First-principles data

| Compound | Space group | Case | Theory | Remark | Result | measured |
|---|---|---|---|---|---|---|
| Sr$_{10}$Ca$_{2}$Ga$_{4}$Al$_{10}$O$_{32}$Te | I$\bar{4}$ | (211) slab | r²SCAN | - | surface energy 1.06 J/m2 | - |
| LiScIr$_{4}$Si$_{4}$ | P4/mmm | - | GGA-PBEsol | - | energy of formation -0.81 eV/atom | - |
| SiC$_{2}$H$_{3}$F$_{3}$ | Pma2 | - | r²SCAN+rVV10 | - | energy of formation -1.48 eV/atom | - |
| Cu$_{2}$GaAlO$_{4}$ | C2/c | - | HSE06 | - | theoretical band gap 2.96 eV | CuAl0.5Ga0.5O2 (alloy, R-3m): band gap = 2.84 eV (optical absorption) |
| Zn$_{3}$Be$_{4}$O$_{7}$ | P2$_{1}$ | - | an optimally tuned hybrid (PBE-based) | - | tuned share of exact exchange at short range 33.3 %; spread of the Wannier function that it's tuned on 0.93 Å² | - |
| BiCuCl4 | P21/c | (011) surface | r²SCAN | perhaps lowered by a distortion | surface energy 0.07 J/m2 | - |
| Hg$_{2}$CdZnS$_{4}$ | P2 | - | r²SCAN | - | energy of formation -0.54 eV/atom | - |
| HgSc2SnS6 | I4_1/amd | - | r²SCAN+rVV10 | - | volume 23.1 Å³/atom | - |
| MnPt | P4/mmm | - | r²SCAN | - | volume 14.7 Å³/atom | volume = 14.66 Å³/atom (diffraction) |
| Ti$_{4}$C$_{3}$Bi | P6$_{3}$/mmc | - | r²SCAN | - | density 7.02 g/cm³; energy above competing phases 62 meV/atom; cohesive energy 6.27 eV/atom; states at Fermi level 0.43 per eV per atom | - |
| Ti$_{9}$N$_{10}$ | R$\bar{3}$m | - | r²SCAN | - | energy of formation -1.76 eV/atom | - |
| CsSc$_{3}$Ru$_{2}$Sn | I4/mmm | - | r²SCAN | the magnetic order is undecided | largest atomic moment 0.06 μB; magnetisation 0.01 T; size of the spin polarisation at Fermi level 3 % | - |
| Mg$_{5}$Ta$_{4}$O$_{15}$ | P3 | - | r²SCAN | - | shear modulus 43 GPa; Young's modulus 121 GPa | - |
| NbP2 | C2/m | - | r²SCAN | - | net moment 0.00 μB/atom | - |
| CaNi2Zn3 | P6/mmm | - | r²SCAN | - | net moment 0.00 μB/atom | - |
| Cr$_{12}$Ge$_{6}$O$_{27}$Cl$_{4}$F$_{2}$ | C2 | - | r²SCAN+U+rVV10 | - | shear modulus 24 GPa; Young's modulus 58 GPa | - |